formula	symmetry	case	theory	remark	calculated minimum direct band gap [eV]	lab value
PbB₂HfO₆	R3̄, #148	-	MS-B86bl	-	4.623	-
AuGaSe₂	P4₂/m, #84	-	SCAN0	-	4.752	-
ZnO	P42/mnm	-	B1WC	-	2.191	ZnO (wurtzite, P63mc): band gap = 3.4 eV (300 K)
CsScHgBr₆	P312, #149	under 1 GPa pressure	evGW0@r2SCAN	-	4.515	-
ordered Na₀.₅Li₀.₅TaS₂	P3̄m1, #164	-1.5% equibiaxial strain in (0001), other strain components zero	LDA+SOC	-	1.611	-
InAlP2	P-4m2	-	hybrid DFT (HSE06)	-	2.130	Al0.5In0.5P (alloy, F-43m): smallest direct gap = 2.69 eV (film, 5 K)
MgV2O6	C2/m	-	evGW0@r2SCAN	doubtful: a label or description may not fit the structure that was computed	5.596	-
LiSr2BiO	P4/mmm	-	B1WC	-	0.633	-